DFT results

formula  symmetry  system  method  remark  result  measured
TiMoSi4  Amm2  -1.2% biaxial strain in the (100) plane  SevenNet-l3i5 (machine-learned potential)  -  volume 14.1 Å³/atom  -
trigonal AgCo2Ni  P3m1  +0.5% strain applied along the [0001] axis  PBEsol  -  theoretical band gap 0.00 eV  -
monoclinic GeO6Ti2  C2  -  WC  -  mean electron effective mass 1.77 m_e  -
rhombohedral CoO2Zn  R-3m  starting from the C2/m structure  LDA  -  net magnetic moment 0.75 μB/atom  -
alpha-Ge3N4  -  -  PBE+D3(BJ)  doubtful: it includes the strain energy of another functional's geometry  formation energy -0.10 eV/atom  Ge3N4 (phase not stated): formation enthalpy -15.7 kcal/mol (298 K)
MnPS3  -  atomically thin sheet  PBE  not the ground state  net magnetic moment 1.00 μB/atom  -
trigonal Al3As2P  P3m1  -  PBEsol  -  mean electron effective mass 0.32 m_e  -
monoclinic C6Hf5Zr  C2/m  -  LAK  doubtful: it includes the strain energy of another functional's geometry  formation energy -1.06 eV/atom  -
trigonal TiYZr2  P3m1  -  PBE  -  volume 23.7 Å³/atom  -
tetragonal CuNi3  I4/mmm  +3% strain applied along the [110] axis  SevenNet-l3i5 (machine-learned potential)  -  volume 11.1 Å³/atom  -
rhombohedral AsGa2In2Sb3  R3m  -  PBE  -  lattice constant a 4.466 Å; lattice constant c 43.81 Å; density 5.326 g/cm³; mean distance to the nearest neighbour 2.693 Å  -
MgZn3O4  P3m1  +2% biaxial strain in the (0001) plane  HSE06@PBE  -  theoretical band gap 2.98 eV  MgZn3O4 (alloy, P63mc): band gap 3.83 eV (film, optical absorption)
HfVO4  P21/c  -  LAK  doubtful: it includes the strain energy of another functional's geometry  formation energy -3.27 eV/atom  -
InGaAsBi  Pmm2  +1.2% biaxial strain in the (100) plane  PBE  -  longest distance from As to its first shell of neighbours 2.727 Å; strain normal to the (100) plane -1.087 %  -
monoclinic InN5Sc4  C2/m  biaxially strained by -1% in the (001) plane  r2SCAN  -  hole mass (harmonic mean over directions) 0.560 m_e; energy relative to the unstrained cell 3.553 meV/atom; mean in-plane stress, positive in tension -4.613 GPa  -
monoclinic GeO7SiY2  Cm  -  PBE  -  density 4.242 g/cm³; mean distance to the nearest neighbour 1.795 Å; lattice constant a 6.985 Å; lattice constant b 9.153 Å; lattice constant c 4.894 Å; β of the conventional cell 102.2 °  -